Comparing methods with experiment: Young's modulus

B1 CrN: measured: 400 GPa (298 K) | calculated: GGA-PBEsol 387 GPa; r²SCAN 468 GPa; PBE0 506 GPa; GGA-PBE 381 GPa; PBE+D3 397 GPa
Cu2O (Pn-3m): measured: 30.12 GPa (cuprite, 293 K); 30.1 GPa | calculated: HSE 33 GPa; DFT-LDA 11.4 GPa; r2SCAN+U 15 GPa; GGA-PBE 23.6 GPa; GGA-PBEsol 16.63 GPa
alpha-cristobalite SiO2 (P43212): measured: 65.2 GPa (single crystal, Brillouin scattering); 65 GPa (low cristobalite, 296 K); 65.17 GPa (α-cristobalite, 298 K, isotropic aggregate average from single-crystal elastic constants) | calculated: PET-OMAD-S (machine-learned potential) 53.56 GPa; GGA-PBEsol 61.47 GPa
Cr2AlC MAX phase: measured: 288 GPa (211 MAX phase); 285 GPa (ceramic); 299 GPa (polycrystal, sintered, density 4.95 g/cm3, parallel to compaction direction); 282 GPa (211 MAX phase) | calculated: HSE 394.7 GPa; RPBE 299 GPa; r²SCAN 317 GPa; DFT-LDA 368 GPa; revPBE+D3 357 GPa
hcp Tb (P63/mmc): measured: 57.5 GPa (low reliability) | calculated: rVV10 60.4 GPa; DFT-LDA 60.7 GPa; PBE+D3 61.9 GPa; vdW-DF3-opt2 61.2 GPa; r²SCAN 66 GPa
δ-YH2 (Fm-3m): measured: 139 GPa (polycrystal, resonant ultrasound spectroscopy) | calculated: r²SCAN 142 GPa; optB88-vdW 138.4 GPa; PET-MAD-S 1.6 (machine-learned potential) 115.9 GPa; DFT-LDA 134.9 GPa; GGA-PBEsol 131.3 GPa
BiCuOSe (P4/nmm): measured: 76.5 GPa (tetragonal, ZrSiCuAs type); 78.8 GPa (polycrystal, 298 K, ultrasonic pulse echo) | calculated: DFT-LDA 101 GPa; HSE 97 GPa; r²SCAN 88 GPa; optB86b-vdW 88.2 GPa; SCAN 86.7 GPa
SrGd2Al2O7 (I4/mmm): measured: 257.9 GPa (polycrystal, 95.5% dense, sound velocity) | calculated: r²SCAN 286 GPa
Nb2SnC MAX phase: measured: 216 GPa | calculated: r2SCAN+D4 221 GPa; GGA-PBE 209 GPa; GGA-PBEsol 229 GPa; r²SCAN 215 GPa; PBE0 259 GPa
Sb2Te3 (R-3m): measured: 45 GPa (polycrystal, 300 K, resonant ultrasound) | calculated: DFT-LDA 69.92 GPa; SevenNet-0+D3(BJ) (machine-learned potential) 33.44 GPa; PET-OMat-S+D3(BJ) (machine-learned potential) 38.05 GPa; GGA-PBEsol 60 GPa; PET-MAD-S 1.6+D3(BJ) (machine-learned potential) 44.81 GPa
Zr2Be17 (R-3m): measured: 310 GPa (266 K) | calculated: r²SCAN 327 GPa; r2SCAN+rVV10 329 GPa
C40 CrSi2: measured: 354.6 GPa; 347 GPa | calculated: DFT-LDA 411 GPa; HSE 434 GPa; MACE-MPA-0 (machine-learned potential) 339.7 GPa; GGA-PBE 371.6 GPa; r²SCAN 416 GPa
hexagonal ReB2 (P63/mmc): measured: 642 GPa (polycrystal, 300 K, resonant ultrasound spectroscopy) | calculated: PBE0 712 GPa; GGA-PBEsol 675 GPa; r²SCAN 686 GPa; GGA-PBE 647 GPa; DFT-LDA 696 GPa
delta-AuSn (P63/mmc): measured: 71 GPa (resonance) | calculated: HSE 60.77 GPa; r²SCAN 64 GPa; GGA-PBEsol 64.48 GPa; GGA-PBE 55.95 GPa; DFT-LDA 67.53 GPa
L12 YbAl3: measured: 174 GPa (polycrystal, pulsed electric current sintered, resonant ultrasound spectroscopy) | calculated: r²SCAN 164 GPa; GGA-PBEsol 156 GPa
chalcopyrite CuGaTe2: measured: 60.4 GPa (chalcopyrite, ultrasound) | calculated: r²SCAN 72 GPa; GGA-PBE 63.2 GPa; HSE 69.1 GPa; DFT-LDA 75.1 GPa; GGA-PBEsol 68.88 GPa